Simulation summary

trigonal AuGeBi in P3m1, trigonal / rev-vdW-DF2 / electronic density of states near the Fermi level (within about 0.4 eV): 0.478 states/eV per atom
BaCaMo4O8 in Amm2, +3.6% uniaxial strain along [001] / r2SCAN meta-GGA / electronic density of states near the Fermi level (within about 0.4 eV): 0.303 states/eV per atom
orthorhombic LuIrCoIn in Imm2, orthorhombic / optB88-vdW / electronic density of states near the Fermi level (within about 0.4 eV): 0.537 states/eV per atom
orthorhombic Ta$_4$Pt in Fmmm, orthorhombic / BEEF-vdW / electronic density of states near the Fermi level (within about 0.4 eV): 1.026 states/eV per atom
In3Al3N2As4 in P3m1 / DFT-LDA / electronic density of states near the Fermi level (within about 0.4 eV): 0.072 states/eV per atom
SnPbS4 in I422 / r2SCAN meta-GGA / electronic density of states near the Fermi level (within about 0.4 eV): 0.029 states/eV per atom / formation energy referenced to the I4/mcm phases of PbS$_2$ and SnS$_2$: 2.125 meV atom⁻¹
L10 FePt in P4/mmm / optB88-vdW / electronic density of states near the Fermi level (within about 0.4 eV): 0.819 states/eV per atom / spin polarisation in the vicinity of the Fermi level: -26.88 % / maximum site-projected spin moment: 2.793 μB; vs measured: ordered moment = 2.8 μB (for Fe, by neutron diffraction, on a bulk sample)
monoclinic Mg$_2$LaYNi$_4$Ga$_4$ in C2/m, monoclinic / r2SCAN meta-GGA / electronic density of states near the Fermi level (within about 0.4 eV): 0.561 states/eV per atom / highest zone-center phonon frequency of the computed cell: 318.6 cm^-1 / formation energy referenced to the P$\bar{3}$m1 phases of MgLaNi$_2$Ga$_2$ and MgYNi$_2$Ga$_2$: 5.815 meV atom⁻¹
ZrNb2N3 in P4/nmm / r2SCAN+SOC / electronic density of states near the Fermi level (within about 0.4 eV): 0.396 states/eV per atom
monoclinic Ca$_2$ScSe$_3$ in C2/m, monoclinic / DFT (PBEsol) / electronic density of states near the Fermi level (within about 0.4 eV): 0.395 states/eV per atom
orthorhombic NaLi$_2$S$_9$ in Imm2, orthorhombic / PBEsol+D3(BJ) / electronic density of states near the Fermi level (within about 0.4 eV): 0.190 states/eV per atom
orthorhombic nickel digermanide in Pnnm, orthorhombic / WC / electronic density of states near the Fermi level (within about 0.4 eV): 0.394 states/eV per atom
tetragonal FeCoPd$_2$P$_2$ in P$\bar{4}$m2, tetragonal / optB88-vdW / electronic density of states near the Fermi level (within about 0.4 eV): 0.632 states/eV per atom
NbGaPd2 in F222 / r2SCAN meta-GGA / electronic density of states near the Fermi level (within about 0.4 eV): 0.483 states/eV per atom / highest zone-center phonon frequency of the computed cell: 232.3 cm^-1
HfZrTa2V4Ge4 in I4mm / SCAN / electronic density of states near the Fermi level (within about 0.4 eV): 0.436 states/eV per atom
Hf2SbAsBi2 in P4mm / HSE06 hybrid DFT (remark: doubtful) / electronic density of states near the Fermi level (within about 0.4 eV): 0.182 states/eV per atom
hexagonal Ta$_2$Ru$_3$VN$_6$ in P$\bar{6}$m2, hexagonal, at the lattice parameters of Ta$_2$Nb$_3$VN$_6$ / r2SCAN meta-GGA / electronic density of states near the Fermi level (within about 0.4 eV): 0.755 states/eV per atom
orthorhombic V$_2$TiO$_5$ in Cmcm, orthorhombic, at the lattice parameters of Al$_2$TiO$_5$ / r2SCAN meta-GGA / electronic density of states near the Fermi level (within about 0.4 eV): 0.372 states/eV per atom / spin polarisation in the vicinity of the Fermi level: 93.65 % / maximum site-projected spin moment: 1.463 μB
tetragonal Ti$_3$Nb$_2$Co in P4/mmm, tetragonal / r2SCAN meta-GGA / electronic density of states near the Fermi level (within about 0.4 eV): 1.186 states/eV per atom / highest zone-center phonon frequency of the computed cell: 285.1 cm^-1
tetragonal Sc$_2$Au$_2$CuAg in I4/mmm, tetragonal / r2SCAN meta-GGA / electronic density of states near the Fermi level (within about 0.4 eV): 0.345 states/eV per atom / highest zone-center phonon frequency of the computed cell: 245.5 cm^-1 / formation energy referenced to the P4/mmm phases of ScAuAg and ScAuCu: 13.70 meV atom⁻¹
monoclinic Zr$_2$GaN in Cm, monoclinic / GAM / electronic density of states near the Fermi level (within about 0.4 eV): 0.383 states/eV per atom
rock-salt scandium monoantimonide in Fm$\bar{3}$m, cubic / r2SCAN+rVV10 / electronic density of states near the Fermi level (within about 0.4 eV): 0.163 states/eV per atom
trigonal W$_2$Mo$_4$C$_5$Si in P3m1, trigonal / OFR2 / electronic density of states near the Fermi level (within about 0.4 eV): 0.339 states/eV per atom
trigonal TaWN$_2$ in P31m, trigonal / HISS (remark: doubtful) / electronic density of states near the Fermi level (within about 0.4 eV): 0.391 states/eV per atom
monoclinic Ti$_2$Bi$_5$Se$_{12}$ in C2/m, monoclinic / HSE06 hybrid DFT / electronic density of states near the Fermi level (within about 0.4 eV): 0.308 states/eV per atom
tetragonal AgPd in P4/nmm, tetragonal, superlattice period 4 + 4 / DFT (PBEsol) / electronic density of states near the Fermi level (within about 0.4 eV): 0.891 states/eV per atom
orthorhombic Cs$_2$CoRhS$_4$ in Imm2, orthorhombic / AM05 / electronic density of states near the Fermi level (within about 0.4 eV): 0.715 states/eV per atom / spin polarisation in the vicinity of the Fermi level: -21.19 % / maximum site-projected spin moment: 1.072 μB
Sc6Pd3LiAg2 in Immm / DFT (PBEsol) / electronic density of states near the Fermi level (within about 0.4 eV): 0.828 states/eV per atom / shear modulus (VRH average): 35.03 GPa / Young's modulus E in the Hill approximation: 93.80 GPa / highest zone-center phonon frequency of the computed cell: 378.1 cm^-1 / formation energy referenced to the Fm$\bar{3}$m phases of Sc$_2$PdAg and Sc$_2$PdLi: -1.427 meV atom⁻¹ / isotropic Poisson ratio (VRH): 0.339
Pt2FePd5 in I4/mmm / vdW-DF-cx / electronic density of states near the Fermi level (within about 0.4 eV): 1.272 states/eV per atom / spin polarisation in the vicinity of the Fermi level: -23.56 % / maximum site-projected spin moment: 3.298 μB
FePd2Pt in P4/mmm / rVV10 / electronic density of states near the Fermi level (within about 0.4 eV): 1.074 states/eV per atom / spin polarisation in the vicinity of the Fermi level: -46.49 % / maximum site-projected spin moment: 3.169 μB
tetragonal MnRu$_2$Sn in P4/mmm, tetragonal / r2SCAN meta-GGA / electronic density of states near the Fermi level (within about 0.4 eV): 0.524 states/eV per atom / spin polarisation in the vicinity of the Fermi level: 43.17 % / highest zone-center phonon frequency of the computed cell: 275.3 cm^-1 / maximum site-projected spin moment: 3.775 μB; vs measured: MnRu2Sn (Fm-3m): ordered moment = 3.4 μB (for Mn, 15 K, neutron powder diffraction)
trigonal Si$_3$C in P3m1, trigonal / DFT-LDA / electronic density of states near the Fermi level (within about 0.4 eV): 0.177 states/eV per atom